Simulation summary

[r2SCAN+rVV10] L12 lanthanum tristannide: net magnetic moment = 0.00 μB per atom
[r2SCAN+rVV10] AcH2I in P-3m1: exfoliation energy = 12.8 meV/Å²
[derived from a search for surface states (r2SCAN)] LiNbO3-type ZnTiO3 in R3c (remark: a learned potential puts a cut that couldn't be used 0.18 J/m² lower): share of the crystal's semilocal gap that the face keeps = 85 %
[r2SCAN] monoclinic InRh₂Te in P2₁/c, (010) facet: work function = 4.42 eV
[PBEsol] trigonal Ga₂Ti₆C in P3̄m1: volume = 14.7 Å³ per atom
[r2SCAN] triclinic Ag₉Ge₂O₁₁N in P1: net magnetic moment = 0.00 μB per atom
[G0W0 from r2SCAN (with r2SCAN's spin-orbit coupling added)] orthorhombic calcium dibromide: calculated least direct gap by G0W0 with spin-orbit coupling = 7.42 eV, calculated excess of the least direct gap over the band gap by G0W0 with spin-orbit coupling = 0.00 eV
[r2SCAN] Sc4TiN5 in I4/mmm, (110) surface (remark: on (110), next to N and Sc): barrier to splitting gaseous H2 in r2SCAN = 0.483 eV, barrier to splitting adsorbed H2 in r2SCAN = 0.57 eV, transition-state energy for splitting H2 in r2SCAN = 0.48 eV, energy of H2's fragments side by side in r2SCAN = 0.31 eV
[r2SCAN] BaLa2MgO5 in I4/mcm: volume = 15.4 Å³ per atom
[HSE06] monoclinic Ga₃SiCN₃ in Pm: calculated least direct gap = 3.87 eV
[HSE06] trigonal Ge₂As₂Te₅ in P3̄m1: calculated least direct gap = 0.60 eV, calculated band gap with spin-orbit coupling = 0.39 eV
[r2SCAN+rVV10] monoclinic CdHCl₃ in P2₁/m: volume = 21.9 Å³ per atom
[r2SCAN] monoclinic RhMgO₃ in P2₁/m: calculated band gap = 0.00 eV
[r2SCAN] CaTiN2 in P4/nmm: volume = 13.4 Å³ per atom [expt.: CaTiN2 (Pmmn): volume 13.41 Å³/atom (293 K, diffraction)]
[DD-RSH-CAM with spin-orbit coupling] alpha-zinc molybdenum oxide: calculated excess of the least direct gap over the band gap by DD-RSH-CAM = 0.04 eV
[r2SCAN+rVV10] tetragonal V₅Ge₃ in I4/mcm, (101) facet: work function = 4.33 eV
[r2SCAN] NiGeSb in Pbca, (011) surface, no spin: surface energy = 0.95 J/m²
[HSE06] RuPb in P213: calculated least direct gap = 0.42 eV
[r2SCAN] monoclinic Re₂Dy₂Si₂B in C2/m, (001) facet: adsorption energy of whole CH4 in r2SCAN = -0.26 eV
[r2SCAN+rVV10] monoclinic SnAg₂Te₃ in Cc: net magnetic moment = 0.00 μB per atom
[r2SCAN] orthorhombic GaTi₃C in Cmcm, interstitial hydrogen: binding energy of one added H atom = 0.73 eV, volume that one added H atom takes up = 0.8 Å³, change of the cell's net moment with one H atom added = 0.00 μB
[r2SCAN+rVV10] triclinic Bi₁₆MoMg₇Ca₁₆ in P1: density = 5.75 g/cm³, energy above competing phases = 61 meV/atom, cohesive energy = 3.19 eV/atom, states at Fermi level = 0.00 per eV per atom
[r2SCAN] tetragonal Al₄ZnNi₂Hf in I4/mmm: volume = 14.2 Å³ per atom
[HSEsol] triclinic Sn₈CuBa₁₅Te₂₄ in P1 (remark: the magnetic order is undecided): largest atomic moment = 0.10 μB, magnetisation = 0.01 T
[r2SCAN+rVV10] triclinic Ga₁₅MoGe₄Sb₈Te₄ in P1, (001) facet: surface energy = 0.70 J/m²
[derived from the study of a defect (r2SCAN, against HSE06's band edges), and from the study of self-trapping (r2SCAN, with the carrier's self-interaction removed)] Ca5Ga6O14 in Cmc21, interstitial H: cost of replacing a hole by a proton = -1.41 eV
[r2SCAN] orthorhombic Cu₃IrY₄ in Pmm2: root-mean-square Fermi velocity = 3.93 10⁵ m/s, plasma frequency along a = 3.71 eV, plasma frequency along b = 4.07 eV, plasma frequency along c = 2.09 eV
[HSE06] K2Mg3SnP4 in C222: energy of the cheapest swap of two unlike atoms = 0.27 eV
[r2SCAN] ErNbSi in P4/nmm: shear modulus = 53 GPa, Young's modulus = 138 GPa
[r2SCAN] L12 Pd₃Fe in Pm3̄m: volume = 14.4 Å³ per atom
[r2SCAN, of the electrons alone, at long wavelengths] tetragonal Ga₂AgAsSe₂ in I4̄m2: refractive index = 3.058, birefringence = 0.092
[r2SCAN] orthorhombic Al₂FeVHf₂ in Amm2, (100) facet: surface energy = 1.84 J/m²